Computed values

* Ti2PtCu (P4mm): SCAN D(E) averaged from about 0.2 eV below to about 0.2 eV above E_F 0.650 states/eV per atom, mean Fermi velocity ⟨v_F⟩ 3.584 10⁵ m/s
* Pb2FeNbO6 (P4/mmm, no. 123): r²SCAN mean atomic volume 12.8 Å^3/atom
* ordered PtGe0.25Si0.75 (Pm, no. 6): PET-OMat-S (machine-learned potential) mean atomic volume 15.7 Å^3/atom
* AgInCuSn (Pm, no. 6), -3% axial strain in the [001] direction: PET-OMAD-S (machine-learned potential) strain energy 1.399 meV atom⁻¹, uniaxial stress σ (positive in tension) -0.704 GPa
* MgGa2GeN4 (I-4, no. 82), (001) plane strained biaxially by -0.75%: PET-OMat-S (machine-learned potential) mean atomic volume 11.8 Å^3/atom
* Ge3C5 (Cm, no. 8): optB88-vdW average electron effective mass 0.44 m_0
* AlN (F-43m): r²SCAN+D3(BJ) calculated energy gap 3.99 eV; vs experiment: band gap 5.34 eV (zinc blende, indirect)
* GeC3O8 (C2, no. 5), (001) plane strained biaxially by +1.5%: r²SCAN average electron effective mass 0.87 m_0
* ordered Si0.5Ge0.5 (P3m1, no. 156): GGA-PBE (remark: without LO-TO splitting) ω_max(Γ) 462 cm^-1; vs experiment: Si0.5Ge0.5 (diamond-type random alloy, Fd-3m): highest zone-centre phonon 490 cm⁻¹ (film, 300 K, Raman scattering)
* Ga2Ir (P4/mmm), on the lattice of Ga2Cu: rSCAN D(E) averaged from about 0.2 eV below to about 0.2 eV above E_F 0.355 states/eV per atom, mean Fermi velocity ⟨v_F⟩ 8.428 10⁵ m/s
* trigonal Te (P3_121, no. 152), (0001) plane strained biaxially by -1.5%: LDA strain energy 2.195 meV atom⁻¹, average in-plane normal stress (+ tensile, − compressive) -0.756 GPa
* YZr3 (Pm-3m): GGA-PBE (remark: without LO-TO splitting) ω_max(Γ) 162 cm^-1
* Cu2ZnSnS4 (I-42m): PBE+D3 mean atomic volume 19.8 Å^3/atom; vs experiment: Cu2ZnSnS4 (I-4): volume 20.02 Å³/atom (293 K, diffraction)
* SnGe (P63mc), +2.4% uniaxial strain along [0001]: GFN1-xTB (tight binding) (remark: without LO-TO splitting) ω_max(Γ) 232 cm^-1
* Tl4AsF (R-3m): GGA-PBEsol mean atomic volume 25.5 Å^3/atom
* TaVSe5 (I4mm), at 1 GPa: r²SCAN D(E) averaged from about 0.2 eV below to about 0.2 eV above E_F 0.618 states/eV per atom
* sphalerite ZnSe, uniaxial [110] strain of +2.4%, laterally clamped: GGA-PBE average electron effective mass 0.09 m_0; vs experiment: unstrained ZnSe (zincblende, F-43m): electron mass 0.14 m_e
* SnSrTi2O6 (P4/mmm, no. 123): GGA-PBE mean atomic volume 12.3 Å^3/atom
* Y2InAl2N5 (R3m, no. 160): MACE-MPA-0+D3(BJ) (machine-learned potential) ΔH_f -1.07 eV atom⁻¹
* ScIn3Ga2P6 (Cm, no. 8): GGA-PBEsol ΔH_f -0.34 eV atom⁻¹
* LiMg2O4 (Imma, no. 74): HSE03 calculated energy gap 0.00 eV
* In5AlN6 (P3m1, no. 156): HSE06+D3(BJ) calculated energy gap 0.77 eV
* CdI2-type HfSe2, (0001) plane strained biaxially by +1.6%: GW (G0W0 from PBE) calculated energy gap 1.05 eV; vs experiment: unstrained HfSe2 (CdI2 type, P-3m1): band gap 1.13 eV (indirect, optical absorption)
* GaAlSe3 (R-3, no. 148): LDA calculated energy gap 0.00 eV